HSE06@PBE predicts that HfPbSi2O8 (P3, No. 143) has a calculated smallest direct gap of 3.588 eV.
LDA gives Pb3Cd2S5 (I4/mmm, No. 139) a calculated smallest direct gap of 0.624 eV.
PBEsol predicts that NaCdI3 (R-3, No. 148) (+2% equibiaxial strain in (0001)) has a calculated smallest direct gap of 2.254 eV.
HSE06 gives BeSnPAs (Cc) a calculated smallest direct gap of 1.534 eV, a shear modulus (Hill average) of 51.83 GPa, a Young's modulus (Hill average) of 126.3 GPa, a Poisson's ratio (Hill average) of 0.218, a longitudinal speed of sound in a polycrystal of 5.561 km/s and a transverse speed of sound in a polycrystal of 3.339 km/s.
HSE06+D3 gives Hf2Sn2S7Se (P3m1, No. 156) a calculated smallest direct gap of 2.115 eV.
r2SCAN+rVV10 gives Ba2Sr4N3H3 (C2/m, No. 12) a calculated smallest direct gap of 1.995 eV.
evGW0@r2SCAN predicts that CdGa4Se7 (C2/c) has a calculated smallest direct gap of 1.146 eV.
LDA gives Cu2TeBr6 (R-3, No. 148) a calculated smallest direct gap of 1.154 eV.
HSE06 predicts that Mg2GeSn3O6 (Cm, No. 8) has a calculated smallest direct gap of 2.472 eV and a hole mass (harmonic mean over directions) of 1.308 m_e.
HSE06 gives C4H7BrINTe2 (Cc, No. 9) (at 3 GPa) a calculated smallest direct gap of 2.459 eV and a hole mass (harmonic mean over directions) of 2.312 m_e.
HSE06 gives RbCd4P2Sb (R-3m, No. 166) (in the unit cell of RbCd4P2As) a calculated smallest direct gap of 0.514 eV.
B3LYP predicts that hexagonal indium nitride (shear strain of +1.12% between the [1-100] and [11-20] directions) has a calculated smallest direct gap of 0.928 eV, an energy relative to the unstrained cell of 0.464 meV/atom and a shear stress of 0.782 GPa. In experiments on unstrained InN (P63mc), the band gap is 0.7 eV (photoluminescence).
LDA gives KSrAs (P4/nmm, No. 129) a calculated smallest direct gap of 0.938 eV.
GW (G0W0 from r2SCAN) predicts that NaCdF3 (Pm-3m, No. 221) has a calculated smallest direct gap of 7.959 eV and a median energy of the optical transitions of 15.69 eV.
HSE06 gives YBiO2Se (Cmcm, No. 63) (+1.2% equibiaxial strain in (100)) a calculated smallest direct gap of 2.708 eV, a hole mass (harmonic mean over directions) of 0.563 m_e, an energy relative to the unstrained cell of 2.628 meV/atom and a mean in-plane stress, positive in tension of 1.939 GPa.
HSE06+D3(BJ) gives C10H18Br2N4O2Sn (P-1, No. 2) a calculated smallest direct gap of 4.882 eV and a hole mass (harmonic mean over directions) of 3.619 m_e.